Simulation summary

Mg2ZrAu2Ga2 (R-3m)
functional: SCAN+rVV10
atomic volume: 18.1 Å^3/atom

CsNaBi2Ti4O12 (Amm2), (001) plane strained biaxially by -0.5%
functional: DFT-PBEsol
remark: doubtful
hole effective mass (harmonic mean over directions): 1.484 m0

MgSc2Fe (P4/mmm), (001) plane strained biaxially by +2%
functional: HSE12
average in-plane stress (tensile positive): 3.204 GPa

TiV2SnS8 (P2/m)
functional: BEEF-vdW
remark: doubtful: it relaxed to a cell whose proportions differ from the given one's by over 8%
atomic volume: 21.5 Å^3/atom

InAl5P6 (C222)
functional: PET-MAD-S 1.6+D3(BJ) (machine-learned potential)
atomic volume: 21.0 Å^3/atom

Ti2Ge (I4/mcm)
functional: HSE12
DOS near EF (about ±0.2 eV): 0.333 states/eV per atom
shear modulus (VRH average): 72.36 GPa
Hill Young's modulus EH: 187.4 GPa
C11: 271.5 GPa
C12: 96.93 GPa
C13: 80.10 GPa

NiCo2HfO6 (R3), (0001) in-plane biaxial strain of +2.4%, no out-of-plane cell relaxation
functional: DFT-HSE06
maximum local spin moment: 1.732 μ_B

AuPbSb (F-43m)
functional: MS2
DOS near EF (about ±0.2 eV): 0.301 states/eV per atom
Fermi-surface average of vF: 7.159 10⁵ m/s

CsAg2Br3 (Cmcm)
functional: DFT-PBEsol
lowest zone-center optical phonon frequency (negative if imaginary): 13.33 cm⁻¹
average electronic part of the relative permittivity: 3.721
long-wavelength index of refraction (isotropic average): 1.929

In5P2As3 (I-4m2), (110) in-plane biaxial strain of +1.6%, no out-of-plane cell relaxation
functional: DFT-r2SCAN
computed bandgap: 0.19 eV
expt.: In5P2As3 (alloy, F-43m): band gap = 0.79 eV (film, 77 K, photoluminescence)

Pb2Sn2HgS5 (Cm), (001) plane strained biaxially by +0.5%
functional: DFT-HSE06
cell length a: 7.397 Å
unit cell dimension b: 4.228 Å
lattice parameter c: 16.73 Å
ρ_calc: 6.430 g cm⁻³
mean nearest-neighbor separation: 2.643 Å
minimum first-shell distance around S: 2.371 Å

Sr2HfMoO6 (Fm-3m), in the Ba2HfMoO6 lattice
functional: DFT-HSE06
maximum local spin moment: 1.685 μ_B

CdPb2SnS4 (C2/m)
functional: PET-OMat-S (machine-learned potential)
incompressibility: 54 GPa

W3AgO8 (C2/m)
functional: MACE-MPA-0 (machine-learned potential)
lowest zone-center optical phonon frequency (negative if imaginary): 23.26 cm⁻¹

ScRhSnAl4 (P4/mmm), +0.5% biaxial strain in the (100) plane
functional: DFT-PBEsol
atomic volume: 17.8 Å^3/atom

V3Te2Se4 (Cm)
functional: TASK
computed bandgap: 0.00 eV

LiSc2OsO6 (P2_1/c), (001) plane strained biaxially by +0.5%
functional: evGW0@r2SCAN
computed bandgap: 2.17 eV

Te2I (C2/m)
functional: TASK
hole effective mass (harmonic mean over directions): 0.333 m0

C8H10INO (P-1)
functional: rVV10
incompressibility: 17 GPa

Mn3Fe7Ni2Pd2 (P4mm)
functional: DFT-r2SCAN
total magnetic moment per atom: 2.23 μB/atom

Ti3VC2P2 (P-6m2), P-6m2 ordering, 15% unlike pairs
functional: DFT-r2SCAN
atomic volume: 12.2 Å^3/atom

TiSnS2Se2 (P-3m1)
functional: rev-vdW-DF2
shear modulus (VRH average): 19.41 GPa
Hill Young's modulus EH: 49.23 GPa
C11: 112.5 GPa
C12: 28.67 GPa
C13: 13.88 GPa
C33: 35.13 GPa

CsIF6 (R-3)
functional: MS1
computed bandgap: 4.21 eV

Rh5MgAl4 (P4/mmm)
functional: DFT-PBEsol
C33: 313.7 GPa
C44: 112.0 GPa
polycrystalline Poisson's ratio ν (Hill average): 0.253
speed of sound (longitudinal, polycrystalline): 6.466 km/s
polycrystalline transverse sound velocity: 3.718 km/s
Debye temperature derived from elastic moduli: 517.6 K